Ni2Cu3Al (space group #6) was studied in DFT-PBE, where its formation energy from the elements equals -0.1 eV per atom. Experimentally, unstrained WO3 (P21/c) has a smallest direct gap of 3.5 eV (direct optical gap, photoelectrochemical). WO3 (space group Pm-3m) (-3% uniaxial strain along [110], other dimensions held) was studied in GW (G0W0 from PBE), where its computed lowest direct band-gap energy E_dir equals 2.163 eV. Ba2LaSbO6 (space group R-3) was studied in DFT-r2SCAN, where its computed energy gap equals 4.9 eV. In experiments on BaZrO3 (Pm-3m), the band gap is 4.76 eV (cubic perovskite, UV-visible transmittance). Within DFT-PBE, cubic BaZrO3 is found to have a computed energy gap of 3.2 eV. Within DFT-HSE06, a 2D form of VReS4 is found to have an ionisation energy of 6.1 eV. Within SevenNet-l3i5 (machine-learned potential), Ba3HfNb2O9 (space group #123) is found to have a formation energy from the elements of -3.0 eV per atom. As measured, Zr3GeO8 (I-42m) has a volume of 10.91 Å³/atom (diffraction). Zr3GeO8 (space group #47) was studied in DFT-r2SCAN, where its volume per atom equals 12 Å3/atom. K4SbTaO6 (space group #143) (-4.5% uniaxial strain along [0001], other dimensions held) was studied in HSE06@PBE, where its computed energy gap equals 4.4 eV. TaNbAs2 (space group Imm2) (+1% biaxial strain in the (001) plane) was studied in DFT-PBEsol, where its lowest zone-centre optic mode frequency (negative when imaginary) equals 131.6 cm⁻¹. BAlAsSb (space group Pmm2) was studied in r2SCAN+D3(BJ), where its computed energy gap equals 0.0 eV. Within SevenNet-l3i5 (machine-learned potential), Zn2HfSnO6 (space group R3) is found to have a Voigt–Reuss–Hill shear modulus of 69.80 GPa, a Young's modulus (Voigt–Reuss–Hill average) of 183.2 GPa, an elastic tensor component C11 of 281.9 GPa, an elastic tensor component C12 of 132.7 GPa, an elastic tensor component C13 of 107.8 GPa and an elastic tensor component C33 of 220.8 GPa. Within DFT-PBEsol, InScO3 (space group #194) (on the lattice of InAlO3) is found to have an electron effective mass m* of 0.33 mₑ. When unstrained MoN (P63mc) is measured, the volume is 10.01 Å³/atom (diffraction). NiAs-type MoN (space group P63/mmc) (+3% uniaxial strain along [1-100]) was studied in MACE-MPA-0 (machine-learned potential), where its volume per atom equals 10 Å3/atom. Cd2SnCuO4 (space group #99) was studied in MACE-MPA-0 (machine-learned potential) (remark: doubtful: it relaxed to a cell whose proportions differ from the given one's by over 8%; without LO-TO splitting), where its highest phonon wavenumber at q = 0 (without LO–TO splitting) equals 499 cm⁻¹. YVCoAu (space group #38) was studied in DFT-PBE, where its volume per atom equals 19 Å3/atom. HfSiCSn (space group #156) was studied in DFT-PBE (remark: doubtful: it includes the strain energy of another functional's geometry), where its formation energy from the elements equals 0.4 eV per atom.